Calculated properties

Pd9AgBi2 (P4/mmm) by r2SCAN -> volume 16.6 Å^3/atom
RbCr(C2O4)2·2H2O (No. 12) by r2SCAN+U -> volume 12.2 Å^3/atom [lab value: volume 12.22 Å³/atom (293 K, diffraction)]
Al5AuFe4 (No. 123) by r2SCAN -> first-neighbor distance r(Fe–Al) 2.49 Å, first-neighbor distance r(Au–Al) 2.75 Å
AlNiHf (No. 189) by r2SCAN -> imaginary part of the dielectric constant due to interband transitions at 3 eV 16, imaginary part of the dielectric constant due to interband transitions at 5 eV 8.9
AlCrV2 (No. 123) by r2SCAN -> maximum spin moment within an atomic sphere 1.54 μB
ZrBa6O8 (No. 225) by r2SCAN shifted to the HSE06 gap -> RI (long-wavelength limit) 1.88, high-frequency dielectric constant ε∞ 3.55, real refractive index (589 nm) 1.92, νd 31, photon energy hν at the 1 per micron onset of direct absorption 4.18 eV, calculated absorption onset relative to the band gap 0.18 eV
Ir9NiW2 (No. 123) by r2SCAN -> electronic DOS at the Fermi energy 0.56 per eV per atom
MnPd2Au (P4/mmm) by r2SCAN -> imaginary part of the dielectric constant due to interband transitions at 3 eV 12, imaginary part of the dielectric constant due to interband transitions at 5 eV 5.0
Zr3Pd3Zn2Al (Amm2) by r2SCAN -> mean net atomic charge of Zr from Bader analysis 1.63 e, mean net atomic charge of Pd from Bader analysis -1.87 e, mean net atomic charge of Zn from Bader analysis -0.24 e, mean net atomic charge of Al from Bader analysis 1.19 e
IrIn2 (I4/mcm) by r2SCAN -> stiffness coefficient c11 145 GPa, stiffness coefficient c12 97.4 GPa, stiffness coefficient c13 46.1 GPa, stiffness coefficient c33 160 GPa, stiffness coefficient c44 44.2 GPa, stiffness coefficient c66 49.7 GPa
IrMoTiZr (No. 216) by r2SCAN (remark: metallic, and in good metals electrons carry most of the heat) -> electron thermal conductivity ke at 300 K (WF law) 31 W/m·K, B/G 2.38, longitudinal wave velocity 5.40 km/s, vt 2.80 km/s, vm 3.13 km/s, TD 367 K, minimum lattice thermal conductivity 0.94 W/m·K
SRO (No. 11) by r2SCAN -> avg. spin mag. moment per Ru (own + induced) 2 μB
AlNi5B2 (No. 71) by r2SCAN -> first-neighbor distance r(Ni–B) 2.00 Å, first-neighbor distance r(Ni–Al) 2.52 Å
Sn2Cs2Sb2Te (No. 12) by r2SCAN+rVV10 -> electronic DOS at the Fermi energy 0.26 per eV per atom
ErRu2P2 (I4/mmm) by r2SCAN -> E_f -1.14 eV/atom
RhMnCaGe2 (No. 119) by r2SCAN -> d ln M/d ln V 0.61, bulk modulus 94.9 GPa